DFT results

rhombohedral Al3GaAsSb3 (space group No. 160), ε_[1-100] = +3%, uniaxial by PET-OMat-S+D3(BJ) (machine-learned potential) → lowest ω_opt(Γ) (< 0 if imaginary) 35.57 cm^-1
trigonal W2Si (space group No. 164), same cell size and shape as W2Al by LDA → mean density of states in a window of roughly ±0.2 eV centred on EF 0.654 states/eV per atom, mean Fermi velocity ⟨vF⟩ 6.287 10⁵ m/s
rhombohedral RbHg4P2Bi (space group No. 166) by PBEsol (remark: without LO-TO splitting) → ω_max(Γ) 223 cm^-1
orthorhombic SnAuZrHf5 (space group No. 25) by r²SCAN → mean separation ⟨d⟩ between hafnium and its 14 closest neighbors 3.202 Å
monoclinic SnGeSTe (space group No. 6) by rev-vdW-DF2 → volume 29.0 Å3/atom
tetragonal Ru4VSc3 (space group No. 123) by LDA → mean density of states in a window of roughly ±0.2 eV centred on EF 0.493 states/eV per atom
alpha-GaAgO2 by BLYP → calculated smallest valence-to-conduction band gap at the same k-point 1.978 eV [lab value: GaAgO2 (Pna21): band gap 2.19 eV (powder)]
tetragonal ZnTiZr (space group No. 129) by r²SCAN → 300 K lattice-scattering resistivity in the basal plane 62.04 μΩ cm, e-ph resistivity at room temperature (I ∥ c) 142.0 μΩ cm, dimensionless electron–phonon coupling λel-ph 0.816, electron MFP at room temperature 1.702 nm
HfFeIrIn (space group F-43m) by r²SCAN (remark: without LO-TO splitting) → ω_max(Γ) 220 cm^-1
orthorhombic TaNb2TiC4 (space group No. 47) by PBEsol (remark: without LO-TO splitting) → ω_max(Γ) 662 cm^-1
MgBeO2 (space group Cm) by PBEsol → incompressibility 149 GPa
rhombohedral Ca4N2HI (space group No. 166) by PET-MAD-S 1.6+D3(BJ) (machine-learned potential) → volume 18.8 Å3/atom
monoclinic InAlK2O4 (space group No. 10) by G0W0+BSE → index of refraction at 589 nm (excitons included) 1.846
RuZnGaAl (space group F-43m) by OFR2 → mean density of states in a window of roughly ±0.2 eV centred on EF 0.509 states/eV per atom, mean Fermi velocity ⟨vF⟩ 5.714 10⁵ m/s
FePd4Au (space group Pmmm) by v2-sregTM → mean density of states in a window of roughly ±0.4 eV centred on EF 0.872 states/eV per atom, spin polarization near the Fermi level -31.65 %, highest spin magnetic moment among all atomic sites 3.275 μ_B
monoclinic PbCaBa2Se4 (space group No. 10) by PBEsol → ε(0) 18.2